| Crystal | Space group | System | Theory | V/N [Å³/atom] | experiment |
|---|---|---|---|---|---|
| I6BrCl | P1 | - | r²SCAN+D4 | 40.1 | - |
| intermetallic NiPtAl2 | Fm-3m | - | DFT (PBE) | 13.5 | - |
| rubidium gold aluminum arsenide Rb2AuAlAs2 | P42/m | - | r2SCAN meta-GGA | 30.6 | - |
| LaMgAlO4 | I4mm | - | r2SCAN meta-GGA | 11.6 | - |
| vacancy-ordered double perovskite rubidium hexaiodoplatinate(IV) | - | - | rev-vdW-DF2 | 38.9 | volume 39.20 Å³/atom (diffraction) |
| Nd2PdGe6 | Amm2 | - | r2SCAN meta-GGA | 21.1 | - |
| potassium tin bromide KSnBr5 | R32 | - | r²SCAN+rVV10 | 32.9 | - |
| lithium manganese telluride LiMnTe2 | P3m1 | - | r2SCAN meta-GGA | 30.5 | - |
| intermetallic NaCdPb2 | I4/mmm | - | DFT-LDA | 25.2 | - |
| yttrium chromium germanide YCr2Ge2 | I4/mmm | - | r2SCAN meta-GGA | 18.1 | - |
| cesium sodium indium hydride Cs2NaInH6 | R-3m | - | r2SCAN meta-GGA | 18.0 | - |
| intermetallic LaRu | Pm-3m | - | DFT (PBE) | 22.6 | - |
| erbium molybdenum boride ErMoB3 | P21/m | nonmagnetic calculation | DFT (PBE) | 11.4 | ErMoB3 (P21/m): volume 11.31 Å³/atom (diffraction) |
| sodium zinc sulfide Na6ZnS4 | P63mc | - | r2SCAN meta-GGA | 21.4 | - |
| Ti3Re3Si2B | P-62m | - | DFT (PBE) | 13.6 | - |
| nickelous hydroxide (Ni(OH)2) | Pmn21 | - | r2SCAN meta-GGA | 7.4 | Ni(OH)2 (P-3m1): volume 7.80 Å³/atom (293 K, diffraction) |
| magnesium manganese sulfide Mg4MnS5 | I4/mmm | - | r2SCAN meta-GGA | 17.6 | - |
| Mg3Be2Te5 | Cmc21 | - | r²SCAN+rVV10 | 28.6 | - |
| RbKCrO4 | P3m1 | - | r2SCAN meta-GGA | 18.2 | - |
| potassium cobalt palladium fluoride K2CoPdF6 | P4/m | - | r²SCAN+U | 14.4 | - |
| NaUO3Br | Cmcm | nonmagnetic calculation | r2SCAN meta-GGA | 19.3 | - |
| nickel manganese oxide NiMnO2 | Fd-3m | - | r²SCAN+U | 10.0 | - |
| KOsO2(OH)2 | C2221 | - | r2SCAN meta-GGA | 10.4 | - |
| hafnium manganese hydride HfMnH7 | R3m | - | r2SCAN meta-GGA | 6.8 | - |